Simulation summary

With HSE06@PBE, we obtain for SnMgO3 (Pnma) a calculated Eg of 3.85 eV. Measurements on SnMgO3 (phase not stated) find an optical gap of 3.38 eV (film, direct allowed, spray-deposited from 1:1 Mg:Sn solution, annealed at 500 C, Tauc plot).
With PW91, we obtain for ordered Ga0.5Al0.5As0.5Sb0.5 (Pmm2) (-3% biaxial strain in the (001) plane) (remark: doubtful: the gap is so narrow that the bands may be crossed or inverted) a calculated Eg of 0.03 eV.
Calculations on ordered Cd0.5Zn0.5Br2 (P2/m) with GLLB-SC yield a calculated Eg of 4.72 eV.
Calculations on ordered NiGe0.5Si0.5 (Pmc2_1) (+3% biaxial strain in the (001) plane, other dimensions held) with PBE+rVV10L yield a calculated Eg of 0.00 eV.
Calculations on BiSeBr (Pnma) (-1.6% uniaxial strain along [100]) with HSE06@PBE (remark: doubtful: the k-points may have missed a band edge, or a crossing of bands) yield a calculated Eg of 2.25 eV. In experiments on unstrained BiSeBr (Pnma), the band gap is 1.5 eV (experimental value quoted from Springer Materials).
With vdW-DF-C09, we obtain for MnBaAsCl (Cm) (+2.4% biaxial strain in the (001) plane) a calculated Eg of 0.65 eV.
With GLLB-SC, we obtain for FeSi-type RuSi (P213) (+1.5% biaxial strain in the (110) plane) a calculated Eg of 0.17 eV. As measured, unstrained RuSi (P213) has a band gap of 0.31 eV (activated resistivity).
Calculations on Hf2BiKO6 (Amm2) with HSE06 hybrid DFT yield a calculated Eg of 5.11 eV.
Calculations on Al2InSb3 (P3m1) with DFT (PBEsol) yield a calculated Eg of 0.65 eV.
With optB86b-vdW, we obtain for PtAl2 (I4/mcm) (on the lattice of Al2Cu) a calculated Eg of 0.00 eV. In the lab, unstrained PtAl2 (Fm-3m) shows a band gap of 0 eV (a metal, no gap).
Calculations on Ba2PCl (R-3m) (+0.8% uniaxial strain along [11-20]) with DFT (PBEsol) yield a calculated Eg of 1.04 eV.
Calculations on pyrite-type GeO2 (at 6 GPa) with PBE0@PBE yield a calculated Eg of 3.80 eV. In the lab, GeO2 (rutile, P42/mnm) at ambient pressure shows a band gap of 4.68 eV.
Calculations on Au2P3 (C2/m) with HSE06 hybrid DFT (remark: doubtful: the gap is so narrow that the bands may be crossed or inverted) yield a calculated Eg of 0.10 eV.
With optB86b-vdW, we obtain for a nanosheet of In3SbTe6 (remark: doubtful: the gap is so narrow that the bands may be crossed or inverted) a calculated Eg of 0.14 eV.
Calculations on NbScBa2O6 (P4/mmm) with WC yield a calculated Eg of 0.52 eV.
Calculations on cubic MgRbF3 with DFT (PBEsol) yield a calculated Eg of 7.15 eV.
With DFT (PBEsol), we obtain for a nanosheet of GeBi2Te4 a calculated Eg of 0.40 eV.
Calculations on wurtzite AlSb (+4.5% shear strain between [1-100] and [0001]) with B3LYP yield a calculated Eg of 2.13 eV. In experiments on unstrained AlSb (phase not stated), the band gap is 1.6 eV (indirect, conduction minimum at X).
Calculations on ordered In0.5Ga0.25Al0.25N (P3m1) with PBE0@PBE yield a calculated Eg of 1.77 eV.
Calculations on VTaLi2O6 (P4/m) with HSE06 hybrid DFT yield a calculated Eg of 1.95 eV.
With HSE06@PBE, we obtain for a sheet of Ga3TeS2 (+1.5% uniaxial strain in its plane, at right angles to a shortest lattice vector) a calculated Eg of 2.26 eV.
Calculations on ordered Hf0.5Ti0.5IrSi2 (Pm) (-3% uniaxial strain along [010], other dimensions held) with SCAN yield a calculated Eg of 0.00 eV.
Calculations on NaAuTe4 (P2/c) (at 4 GPa) with r2SCAN meta-GGA yield a calculated Eg of 0.43 eV.
Calculations on ordered Ge0.75Si0.25 (P-6m2) (-2% uniaxial strain along [0001]) with PBE0 yield a calculated Eg of 1.22 eV.
Calculations on Pd2BaPSb (P4mm) with rVV10 yield a calculated Eg of 0.00 eV.
Calculations on MoHf2CN2 (P-3m1) with DFT (PBEsol) yield a calculated Eg of 0.00 eV.
With AM05, we obtain for SnSiWO6 (R3) a calculated Eg of 1.33 eV.
Calculations on cuprite-type Ag2O with rSCAN yield a calculated Eg of 0.19 eV. Measurements on it find a band gap of 1.2 eV.
With rev-vdW-DF2, we obtain for ZnFePBr (R3m) (remark: not the ground state) a calculated Eg of 0.00 eV.
Calculations on AgAuCu2 (Pmm2) with rSCAN yield a calculated Eg of 0.00 eV.
With DFT (PBE), we obtain for HgZnSe2 (P3m1) (+2% biaxial strain in the (0001) plane) a calculated Eg of 0.00 eV.
Calculations on ordered MoS1.75Se0.25 (Cm) with r²SCAN+D3(BJ) yield a calculated Eg of 0.94 eV.